Calculated properties

- Sc4AgPb [P-6m2, #187]: PBEsol mean atomic volume 22 Å^3/atom
- Ga5As4Sb [R3m], -3% biaxial strain in the (10-10) plane: GFN1-xTB (tight binding) mean atomic volume 24 Å^3/atom
- HfPtSe4 [P2/m, #10]: PET-MAD-S 1.6+D3(BJ) (machine-learned potential) mean atomic volume 23 Å^3/atom
- Cd2PCl [R3m, #160], (0001) biaxial strain, ε = +2.4%: vdW-DF-cx strain energy Es 9.423 meV per atom, average in-plane stress (tensile positive) 2.182 GPa
- HfMoC [P3m1, #156]: PBE DOS within ~0.2 eV of EF 0.650 states/eV per atom, average electron speed at the Fermi level 2.178 10⁵ m/s
- V2CN [P4/mmm], -0.8% biaxial strain in the (110) plane: PET-OMat-S (machine-learned potential) strain energy Es 2.428 meV per atom, average in-plane stress (tensile positive) -5.596 GPa
- ordered Si0.5Sn0.5 [R-3m, #166], (11-20) biaxial strain, ε = +2%: PBEsol strain energy Es 8.555 meV per atom, average in-plane stress (tensile positive) 2.470 GPa
- LiTaO3 [R-3c]: HSE06 theoretical energy band gap 4.8 eV [expt.: LiTaO3 (R3c): band gap 4.5 eV (UV absorption edge)]
- Li3Fe3PdO8 [R-3m], +1.6% biaxial strain in the (0001) plane: PBEsol magnetic moment per atom 1.0 μ_B/atom
- LaRu3Si2 [P6/mmm, #191]: PBEsol mean atomic volume 16 Å^3/atom [expt.: LaRu3Si2 (P63/m): volume 16.55 Å³/atom (diffraction)]
- cubic RbSnI3: PET-OMAD-S (machine-learned potential) bulk elastic modulus 15 GPa
- MoVP2F2 [P-6m2, #187]: LDA (remark: doubtful) mean atomic volume 13 Å^3/atom
- Ga2Al4As3Sb3 [Cm, #8]: PET-OMAD-S (machine-learned potential) (remark: without LO-TO splitting) highest phonon wavenumber at q = 0 (without LO–TO splitting) 353 1/cm
- K4AgAuP2 [Cm, #8]: PBEsol ρ_calc 3.989 g/cm^3, mean nearest-neighbour (NN) spacing 2.855 Å, lattice parameter a 14.08 Å, unit-cell parameter b 9.726 Å, lattice constant c 9.598 Å, lattice parameter β (conventional cell) 95.98 degrees
- LaAuSb2 [P4/nmm]: PBEsol mean atomic volume 25 Å^3/atom [expt.: volume 25.66 Å³/atom (diffraction)]
- LiCdCoF6 [P-31c, #163], treated as non-magnetic: HSE03 theoretical Eg (direct) 4.731 eV
- ordered MoS1.5Te0.5 [P3m1, #156]: PBE+D3(BJ) theoretical Eg (direct) 0.964 eV
- Y2InGaO6 [P-6m2], +3.6% shear strain between [11-20] and [0001]: PBE reciprocal of the direction-averaged inverse hole effective mass 1.242 mₑ, strain energy Es 4.268 meV per atom, shear component of the stress tensor 2.785 GPa
- ordered W0.25Mo0.75N [P3m1, #156], P3m1 chemical order, 12% hetero-pairs: PBE (remark: doubtful: it includes the strain energy of another functional's geometry) relative energy E_rel (reference: P-3m1 ordering) -23.21 meV per atom
- MoW2NbC4 [Pmm2, #25]: PBEsol mean atomic volume 11 Å^3/atom
- Pb2SnSe3 [I4/mmm, #139]: PBE mean atomic volume 29 Å^3/atom
- SrCaCr2Bi4 [P4mm, #99]: PBE (remark: not the ground state) mean atomic volume 29 Å^3/atom
- Ag2ZnSiS4 [P-3m1, #164]: LDA DOS within ~0.2 eV of EF 0.387 states/eV per atom
- ordered InP0.5As0.5 [P-4m2, #115]: PET-OMAD-S (machine-learned potential) lowest zone-centre optic mode frequency (negative when imaginary) 57.89 1/cm
- Mg3SbH3 [Pm-3m, #221]: GW (G₀W₀@PBE) theoretical energy band gap 2.4 eV
- InBi [P4/nmm, #129], under uniaxial strain of -1.2% in the [001] direction: r²SCAN+D3(BJ) average electron speed at the Fermi level 6.935 10⁵ m/s
- Ca2Hg2CSe [P-6, #174]: PBE mean atomic volume 23 Å^3/atom
- ordered In1.5Al0.5O3 [R32, #155]: PBEsol mean atomic volume 12 Å^3/atom
- Hf2Ti5IrSi8 [Pm, #6], (010) biaxial strain, ε = +3.6%: PBEsol DOS within ~0.4 eV of EF 0.520 states/eV per atom, strain energy Es 28.95 meV per atom, average in-plane stress (tensile positive) 8.095 GPa
- PbSi7 [Pm, #6]: PET-OMAD-S (machine-learned potential) G_Hill 41.57 GPa, Hill Young's modulus EH 105.0 GPa, isotropic Poisson ratio (VRH) 0.263, isotropic aggregate VP 5.819 km/s, isotropic aggregate VS 3.301 km/s, Debye temperature derived from elastic moduli 390.2 K
- thortveitite-type Cd2V2O7, (001) biaxial strain, ε = -2.4%: r²SCAN first-shell O bond distance (max.) 1.756 Å, out-of-plane strain ε⊥ for the (001) orientation 2.969 %
- ε-InSe [P-6m2, #187]: PBEsol+D3(BJ) mean atomic volume 27 Å^3/atom